Simulation summary

1. SrAs [P6̄2m, hexagonal]: DFT (r2SCAN) mass density 4.36 g/cm^3, energy above the lowest-energy combination of other phases -31 meV atom⁻¹, cohesive energy (E_coh) 3.62 eV/atom
2. LiKS [P2₁3, cubic]: DFT (r2SCAN) mass density 1.83 g/cm^3, energy above the lowest-energy combination of other phases 68 meV atom⁻¹, cohesive energy (E_coh) 3.15 eV/atom
3. LiPbBr3 [Pnma]: r²SCAN+rVV10 ΔH_f -1.3 eV/atom
4. lithium niobate-type iron(II) titanate: DFT (r2SCAN) ΔH_f -2.5 eV/atom; vs measured: FeTiO3 (ilmenite, R-3): formation enthalpy -288.5 kcal/mol
5. Ti₂OF₅ [Imm2, orthorhombic]: r²SCAN+U theoretical band gap E_g 0.4 eV
6. Ni₆Ce₃Si₂ [Im3̄m, cubic]: DFT (r2SCAN) (remark: the magnetic order is undecided) largest local moment 0.48 μB, μ_0M_s 0.21 T, absolute value of the spin polarization at E_F 91 %
7. β-iron oxyhydroxide [I4/m, tetragonal]: DFT (PBE) volume per atom 10 Å^3/atom; vs measured: FeO(OH) (Cmc21): volume 9.31 Å³/atom (diffraction)
8. Sn₅Cs₂Xe₃S₁₀ [P1̄, triclinic]: DFT (r2SCAN) mass density 4.47 g/cm^3, energy above the lowest-energy combination of other phases 50 meV atom⁻¹, cohesive energy (E_coh) 2.94 eV/atom
9. Ru₅Zn₂Se₁₀S₂ [Pmn2₁, orthorhombic]: DFT (r2SCAN) bulk modulus 123 GPa
10. Heusler AlTaNi₂: DFT (PBE) theoretical band gap E_g 0.0 eV; vs measured: band gap 0 eV (Heusler, a metal, no gap)
11. manganese tungstate [I4₁md, tetragonal]: DFT (r2SCAN) ΔH_f -2.2 eV/atom; vs measured: MnWO4 (P2/c): formation enthalpy -315.52 kcal/mol (298 K, derived using literature thermochemical data, hydrogen reduction equilibrium)
12. InSc₂KSe₄ [C2/m, monoclinic]: r²SCAN+rVV10 ΔH_f -1.6 eV/atom
13. Be₂B₂O₅ [Ima2, orthorhombic]: DD-r²SCANH theoretical band gap E_g 9.6 eV
14. Cu₃CsTe₂ [P3̄m1, trigonal]: hybrid DFT (HSE06) theoretical band gap E_g 2.1 eV
15. brannerite-type magnesium metavanadate [C2/m, monoclinic]: DFT (r2SCAN) volume per atom 11 Å^3/atom; vs measured: volume 11.28 Å³/atom (diffraction)
16. Au₃K₃As₂ [R3̄m, rhombohedral]: hybrid DFT (HSE06) theoretical smallest direct gap 1.39 eV
17. GaIrTb₆ [I222, orthorhombic]: DFT (r2SCAN) mass density 9.34 g/cm^3, energy above the lowest-energy combination of other phases 90 meV atom⁻¹
18. BiBe₃Ni₅Te [P4/nmm, tetragonal]: r²SCAN+rVV10 net magnetic moment μ 0.0 μB/atom
19. Sr₂SiS₄ [Ama2, orthorhombic]: hybrid DFT (HSE06) theoretical smallest direct gap 4.43 eV; vs measured: Sr2SiS4 (P21/m): optical gap 4.35 eV (roughly, the onset of absorption, at an unstated temperature, by diffuse reflectance, on a powder)
20. FeMn₂OF₅ [P4̄2₁m, tetragonal]: DFT (r2SCAN) net magnetic moment μ 0.0 μB/atom
21. Ra₃SnO₆ [Cmmm, orthorhombic]: hybrid DFT (HSE06) theoretical smallest direct gap 3.89 eV, mass density 8.36 g/cm^3, energy above the lowest-energy combination of other phases 40 meV atom⁻¹
22. CuSr [P6₃/mmc, hexagonal]: DFT (r2SCAN) net magnetic moment μ 0.0 μB/atom
23. Cs4P2O7 [Cm]: DFT (r2SCAN) mass density 4.06 g/cm^3, energy above the lowest-energy combination of other phases 28 meV atom⁻¹, cohesive energy (E_coh) 4.64 eV/atom
24. InTi₅C₄ [R3m, rhombohedral]: DFT (r2SCAN) shear elastic modulus 106 GPa, tensile modulus 268 GPa
25. Na2MgSnSe4 [P2/m]: r²SCAN+rVV10 volume per atom 23 Å^3/atom
26. YAuO2(SeO4) [P-1]: r²SCAN+rVV10 volume per atom 14 Å^3/atom
27. Cs₇PTe₂ [P6₃/mmc, hexagonal]: DFT (PBE) net magnetic moment μ 0.0 μB/atom
28. FeCo₃K₄O₈ [P1, triclinic]: r²SCAN+U largest local moment 3.64 μB, μ_0M_s 0.05 T, energy of the lowest non-ferromagnetic order relative to the ferromagnetic state -283 meV per magnetic atom
29. Mg₂CeSi₂ [P4/mmm, tetragonal]: DFT (r2SCAN) volume per atom 21 Å^3/atom; vs measured: volume 20.83 Å³/atom (diffraction)
30. BiYLi₂I₆ [Pm, monoclinic]: r²SCAN+D4 theoretical band gap E_g 1.2 eV
31. AgTlLi₂F₆ [R3̄, rhombohedral]: DFT (r2SCAN) mass density 4.82 g/cm^3, energy above the lowest-energy combination of other phases 203 meV atom⁻¹, cohesive energy (E_coh) 3.46 eV/atom
32. LiSrScF6 [C2]: DFT (r2SCAN) mass density 3.45 g/cm^3, energy above the lowest-energy combination of other phases 25 meV atom⁻¹, cohesive energy (E_coh) 5.41 eV/atom